Computed values

- Li3TaO4 (space group I4/mmm): HSE06 hybrid DFT calculated smallest direct gap 3.145 eV; vs lab value: Li3TaO4 (alloy, Fm-3m): smallest direct gap 4.95 eV (diffuse reflectance)
- LuNi2B2Ge (space group I4/mmm): DFT (PBEsol) volume 12.6 Å³/atom
- orthorhombic Mo<sub>2</sub>W<sub>3</sub>Nb (space group Amm2), under uniaxial strain of +2.25% in the [010] direction: rSCAN (remark: doubtful: the k-mesh, or the interpolation on it, may be too coarse) density of states within about 0.2 eV of the Fermi level 0.419 states/eV per atom
- orthorhombic RuNbO<sub>4</sub> (space group Cmmm), (010) in-plane biaxial strain of +1%, no out-of-plane cell relaxation: DFT (PBEsol) density of states within about 0.2 eV of the Fermi level 0.704 states/eV per atom, energy relative to the unstrained cell 4.391 meV/atom, mean in-plane stress, positive in tension 6.733 GPa